Q: What does LDA give for tetragonal Cu2ZnGeTe4 (I-4)?
A: The calculated widest gap near the Fermi level is 0.250 eV and the calculated gap between filled and empty levels is 0.000 eV.

As measured, undoped MgTe (F-43m) has a band gap of 3.6 eV.
Q: What does LDA give for a neutral tellurium vacancy defect (VTe) in orthorhombic MgTe (Imm2) ((110)-oriented, in-plane biaxial strain of +0.5%, supercell size 32 atoms)?
A: The calculated widest gap near the Fermi level is 1.891 eV and the calculated gap between filled and empty levels is 1.891 eV.

Task: estimate the r2SCAN result for phosphorus substituting for oxygen (PO) (next to 4 Sc) in monoclinic ScO2 (C2/m) (1 out of 16).
Answer: calculated widest gap near the Fermi level 1.169 eV and calculated gap between filled and empty levels 1.169 eV

Task: estimate the vdW-DF2 result for chalcopyrite CuBSe2.
Answer: calculated widest gap near the Fermi level 1.649 eV and calculated gap between filled and empty levels 1.649 eV